| crystal | symmetry | system | method | remark | result | measured |
|---|---|---|---|---|---|---|
| W3MoO12 | P4, tetragonal | neutral vacant tungsten site (site 3 of 3), 32-atom cell | PBEsol0 | - | calculated largest gap near EF 1.094 eV; calculated E_LUMO − E_HOMO 1.094 eV; maximum spin magnetic moment on a single atom 0.413 μ_B | - |
| In2PAs | P-4m2 | neutral In vacancy, 32-atom cell | revPBE+D3(BJ) | - | calculated largest gap near EF 0.243 eV; calculated E_LUMO − E_HOMO 0.000 eV | - |
| WS2 | - | ultrathin sheet, under +0.5% of biaxial strain in its plane | GFN1-xTB (tight binding) | - | calculated largest gap near EF 2.424 eV; calculated E_LUMO − E_HOMO 2.424 eV | - |
| kyanite (Al2SiO5) | - | neutral vacant silicon site (site 1 of 2), 32-atom cell | AM05 | - | calculated largest gap near EF 4.618 eV; calculated E_LUMO − E_HOMO 0.000 eV | undoped Al2SiO5 (kyanite, P-1): band gap = 9.4 eV (300 K, normal-incidence specular reflectance) |
| CaFeP2O7 | P-1, triclinic | arsenic-on-phosphorus substitution (site 1 of 2), 1 in 8 | PBEsol | - | calculated largest gap near EF 0.568 eV; calculated E_LUMO − E_HOMO 0.441 eV | - |
| Al7As4Sb3 | R3m, rhombohedral | tellurium-on-antimony substitution (site 1 of 3), 1 in 9 | PBE | - | calculated largest gap near EF 0.230 eV; calculated E_LUMO − E_HOMO 0.000 eV | Al7As4Sb3 (alloy, F-43m): band gap = 1.64 eV (film, photocurrent spectrum) |
| Al2S3 | R-3c | neutral S vacancy, 30-atom cell | optB86b-vdW | - | calculated largest gap near EF 1.635 eV; calculated E_LUMO − E_HOMO 1.635 eV | undoped Al2S3 (P61): band gap = 4.1 eV |
| InGa5Sc2N8 | P-42m, tetragonal | neutral nitrogen interstitial, 32-atom cell | HSE06 | - | calculated largest gap near EF 2.063 eV; calculated E_LUMO − E_HOMO 2.063 eV; net spin magnetic moment per cell 1 μ_B; maximum spin magnetic moment on a single atom 0.213 μ_B | - |
| LuGaO3 | P3m1, trigonal | zirconium-on-lutetium substitution, under -3.6% of biaxial strain in the (0001) plane (on the ordered crystal's own axes), 25% Zr | HSE06 | - | calculated largest gap near EF 3.315 eV; calculated E_LUMO − E_HOMO 0.000 eV | - |
| InSb3Te6 | - | ultrathin sheet | PBE+D4 | - | calculated largest gap near EF 0.267 eV; calculated E_LUMO − E_HOMO 0.267 eV | - |
| BaPS3 | P2_1/c, monoclinic | germanium-on-phosphorus substitution, 25% Ge | PBEsol | doubtful: the moment doesn't fit the electron count, so bands are partly filled on this k-mesh | calculated largest gap near EF 2.553 eV; calculated E_LUMO − E_HOMO 0.000 eV | undoped BaPS3 (P21/c): band gap = 4.3 eV (powder, 295 K, UV-vis diffuse reflectance) |
| low kalsilite (KAlSiO4) | - | nitrogen-on-oxygen substitution (2-fold site), 12.5% N | r2SCAN | - | calculated largest gap near EF 3.855 eV; calculated E_LUMO − E_HOMO 0.000 eV | - |
| Mg4ZnO5 | I4/m, tetragonal | neutral vacant oxygen site (next to 4 Mg and 2 Zn), 40-atom cell | HSE06@PBE | - | calculated largest gap near EF 3.271 eV; calculated E_LUMO − E_HOMO 3.271 eV | - |
| GaAl3N4 | P-43m, cubic | carbon-on-nitrogen substitution, 1 in 16 | PBEsol | - | calculated largest gap near EF 2.529 eV; calculated E_LUMO − E_HOMO 0.000 eV | Al0.75Ga0.25N (alloy, wurtzite, P63mc): band gap = 5.25 eV (film, 300 K, deep-UV photoluminescence) |
| WMoO6 | P4cc | P substituting for O (next to 1 W), 1 in 24 | rSCAN | doubtful: the moment doesn't fit the electron count, so bands are partly filled on this k-mesh | calculated largest gap near EF 0.351 eV; calculated E_LUMO − E_HOMO 0.000 eV | - |
| InAlS3 | P6_3/mmc, hexagonal | - | HSE03 | - | calculated largest gap near EF 2.182 eV; calculated E_LUMO − E_HOMO 2.182 eV | - |